Simulation summary

When cubic lanthanum(III) oxide (No. 206) is calculated with DFT-r2SCAN, the theoretical Eg^dir is 4.05 eV. As measured, La2O3 (C-form, Ia-3) has an optical gap of 5.6 eV (film, onset of strong absorption, UV absorption edge). When monoclinic copper germanium sulfide (No. 9) is calculated with HSE06+D3, the theoretical Eg^dir is 1.51 eV. In the lab, it shows a band gap of 1.59 eV (exciton photoluminescence). When CaN2Zn2 (No. 164) is calculated with MS2, the theoretical Eg^dir is 0.78 eV. When it is measured, the band gap is 1.9 eV (crystalline CaN2Zn2, powder, 300 K, optical absorption). We ran LC-ωPBE on As2K3S8Sm (No. 15) (at the r2SCAN+rVV10 geometry) (remark: 4f levels left out) and found that its theoretical Eg^dir is 8.02 eV. As measured, it has a band gap of 2.2 eV (UV/vis/NIR spectroscopy). We ran r²SCAN0 on Ge3NaP3 (No. 26) and found that its theoretical Eg^dir is 2.91 eV. When hexagonal La2O2S (P-3m1) (on the r2SCAN structure) is calculated with PBE0, the theoretical Eg^dir is 5.13 eV. When LaPO4 (P21/c) is calculated with PBE0, the theoretical Eg^dir is 8.38 eV. Measurements on it find a band gap of 8.7 eV. When ZnSb2O6 (P42/mnm) is calculated with RPBE, the theoretical Eg^dir is 0.44 eV. Measurements on ZnSb2O6 (P42/mnm) find a band gap of 3.31 eV (single crystal, 295 K, UV-vis absorption edge).